With DFT-PBEsol, we obtain for monoclinic Ca3Cd2As4 (C2/m) a formation energy from the elements of -0.8 eV per atom.
Calculations on orthorhombic BN (Fmm2) (at a pressure of 1 GPa) with evGW0@r2SCAN yield a computed Eg^dir of 6.649 eV. When BN (hexagonal (h-BN), P63/mmc) is measured, the smallest direct gap is 6.45 eV (film, doped, 300 K, photocurrent excitation spectroscopy).
With MS-PBEl, we obtain for orthorhombic La2Ni3PdAs4 (C222) a computed electronic band gap of 0.0 eV.
Calculations on orthorhombic Lu2Mn3NiSn4 (C222) with DFT-PBEsol yield an average volume per atom of 19 A^3/atom.
With DFT-HSE06, we obtain for Sc2CuGa3 (P3m1) a formation energy from the elements of -0.6 eV per atom.
Calculations on V4Au (I4/m) with r2SCAN+SOC yield an average volume per atom of 14 A^3/atom.
Calculations on orthorhombic Hg4SSe2Te (Cmmm) with DFT-HSE06 yield a formation energy from the elements of 0.0 eV per atom.
With DFT-r2SCAN, we obtain for AlP (P42/mnm) (+1% biaxial strain in the (100) plane) a lattice constant c of 3.932 Å, a ρ_calc of 2.226 g/cm^3, an average distance from each atom to its closest neighbor of 2.364 Å, a minimum distance from Al to its nearest neighbors of 2.364 Å, a longest center-to-vertex distance in the Al coordination polyhedron of 2.395 Å and an out-of-plane strain normal to (100) of -1.082 %. When unstrained AlP (F-43m) is measured, the density is 2.42 g/cm³.
Calculations on rhombohedral BaSr2Y4O9 (R3) with DFT (LDA) (remark: doubtful: it includes the strain energy of another functional's geometry) yield a mixing energy relative to Sr3Y4O9 and Ba3Y4O9 in the R3 structure of 1.873 meV atom⁻¹.
With SevenNet-0 (machine-learned potential), we obtain for B7PSb6 (I-4m2) a lowest zone-center optical phonon frequency (negative if imaginary) of 55.01 cm-1.
Calculations on tetragonal LaFeGa5 (P4/mmm) (same cell size and shape as ScFeGa5) with vdW-DF-cx yield a DOS near EF (about ±0.2 eV) of 0.436 states/eV per atom.
Calculations on orthorhombic W2IrPt (Cmmm) with DFT-r2SCAN yield a formation energy from the elements of -0.2 eV per atom.
With DFT-PBEsol, we obtain for orthorhombic MgZn3S2Se2 (Cmm2) an average volume per atom of 22 A^3/atom.
With DFT-PBEsol, we obtain for monoclinic Cd4STe3 (Cm) an average volume per atom of 32 A^3/atom.
With DFT-PBEsol, we obtain for tetragonal ScRhCu2 (P4/mmm) an ab-plane ρ × λ of 26.26 10⁻¹⁶ Ω m², a c-axis resistivity scaling figure of merit (ρ0λ) of 32.54 10⁻¹⁶ Ω m², a ν_VRH of 0.317, a longitudinal acoustic velocity (polycrystalline average) of 5.393 km/s, a speed of sound (shear waves, polycrystal) of 2.790 km/s and a θD from the mean sound velocity of 388.9 K.
Calculations on tetragonal ZrTiZnIn (P4mm) with DFT-r2SCAN yield a formation energy from the elements of -0.3 eV per atom.